- intermetallic LaMgNi2 (Pnma, No. 62): r2SCAN meta-GGA volume 19.5 Å³/atom
- intermetallic Fe13Sn3 (Pm-3m, No. 221): r2SCAN meta-GGA volume 13.3 Å³/atom
- intermetallic RuGa3 (P42/mnm, No. 136): r²SCANh volume 17.4 Å³/atom [lab value: volume = 17.56 Å³/atom (diffraction)]
- Bi7CoSb24S48 (P1): r²SCAN+rVV10 volume 24.9 Å³/atom